DFT results

| Compound | Symmetry | System | Functional | Remark | Result | measured |
|---|---|---|---|---|---|---|
| MoZrN₂ | P3m1, trigonal | - | PBEsol | - | formation enthalpy -1.03 eV per atom | - |
| GaInS₂ | P6₃mc, hexagonal | - | SevenNet-l3i5+D3(BJ) (machine-learned potential) | - | minimum optical phonon frequency ω_min at the Γ point (imaginary modes negative) 17.95 cm⁻¹ | - |
| Ni₃PtGe₂Si₂ | Pm, monoclinic | - | MACE-MPA-0 (machine-learned potential) | without LO-TO splitting | top zone-centre optical mode 347 cm⁻¹ | - |
| TiC | P63mc | - | MACE-MPA-0 (machine-learned potential) | - | mean atomic volume 12.0 Å3/atom | TiC (Fm-3m): volume 10.13 Å³/atom (diffraction) |
| Sn₂HfPb₃O₉ | P4/mmm, tetragonal | - | HSE06@PBE | - | calculated E_g^dir 4.141 eV | - |
| PtPdF8 | C2 | +0.5% uniaxial strain along [100] | PBE | - | longest center-to-vertex distance in the Pt coordination polyhedron 2.041 Å; average transverse strain -0.195 % | - |
| W₂GeSi₃ | C2/m, monoclinic | +1% uniaxial strain along [100] | RPBE | - | calculated band-gap energy 0.00 eV | - |
| CoRu | P2/m, monoclinic | - | TPSS | - | magnetization M 0.51 μB per atom | - |
| SnCu₂Ag | F4̄3m, cubic | - | optB88-vdW | - | formation enthalpy 0.18 eV per atom | - |
| ZnMg₅O₆ | P31m, trigonal | - | GLLB-SC | - | calculated band-gap energy 6.10 eV | - |
| NbSn2S5Se | P3m1 | - | optB88-vdW | doubtful: it includes the strain energy of another functional's geometry | formation enthalpy -0.60 eV per atom | - |
| orthorhombic barium indate | - | - | HSE06 | - | calculated band-gap energy 2.19 eV | optical gap 2.94 eV (at an unstated temperature, by diffuse reflectance spectroscopy, on a polycrystal) |
| IrTaO₄ | P2₁/c, monoclinic | at 15 GPa | PBEsol | - | calculated E_g^dir 0.780 eV | - |
| GaCd₃N | Pm3̄m, cubic | - | PBE | - | mean atomic volume 20.1 Å3/atom | - |
| BaAl2ZrSe6 | I-42m | - | SevenNet-l3i5 (machine-learned potential) | without LO-TO splitting | top zone-centre optical mode 273 cm⁻¹ | - |
| rutile titania | - | -1.2% biaxial strain in the (001) plane | Buckingham (force field) | - | mean atomic volume 10.0 Å3/atom | unstrained TiO2 (P42/mnm): volume 10.41 Å³/atom (diffraction) |
| MoW₆ | Fmmm, orthorhombic | +1% biaxial strain in the (010) plane | r2SCAN | - | electronic density of states near the Fermi level (within about 0.2 eV) 0.444 states/eV per atom; strain energy per atom 5.291 meV per atom; half-trace of the in-plane stress tensor (compression negative) 5.210 GPa | - |
| Li6ZnO4 | P42/nmc | +1.5% biaxial strain in the (001) plane, other dimensions held | PET-OMAD-S (machine-learned potential) | - | minimum optical phonon frequency ω_min at the Γ point (imaginary modes negative) 131.0 cm⁻¹ | - |
| GeSi₂ | C2/m, monoclinic | +3% biaxial strain in the (001) plane | PET-MAD-S 1.6 (machine-learned potential) | - | minimum optical phonon frequency ω_min at the Γ point (imaginary modes negative) 115.3 cm⁻¹ | - |
| NbReS₂Te₂ | - | atomically thin sheet, +2.4% biaxial strain in its plane | HSE06 | - | calculated E_g^dir 1.678 eV | - |
| HfAl₂PbO₆ | P4/mmm, tetragonal | - | LDA | - | effective mass of electrons 0.49 mₑ | - |
| TaAlPb₂O₆ | P4/mmm, tetragonal | - | SevenNet-l3i5 (machine-learned potential) | without LO-TO splitting | top zone-centre optical mode 703 cm⁻¹ | - |
| cubic BZO | Pm3̄m, cubic | +1.5% uniaxial strain along [001] | PET-OMat-S (machine-learned potential) | - | strain energy per atom 2.509 meV per atom; uniaxial stress (tension positive) 3.460 GPa | - |
| ilmenite-type manganese metastannate | - | at 6 GPa | PBE0 | - | magnetization M 0.00 μB per atom | - |